Calculated properties

Compound & Space group & System & Theory & Volume [A^3/atom] & measured \\
\hline
monoclinic Ca2ZnNi2 & No. 12 & - & PET-OMat-S (machine-learned potential) & 19.2 & - \\
rhombohedral TiSi3C4 & No. 160 & - & HSE06 hybrid DFT & 10.9 & - \\
tetragonal CsK2AsO4 & No. 121 & P = 5 GPa & PET-OMAD-S (machine-learned potential) & 17.8 & - \\
cubic SrCaSi & No. 216 & - & OFR2 & 33.0 & SrCaSi (Pnma): volume = 30.63 Å³/atom (diffraction) \\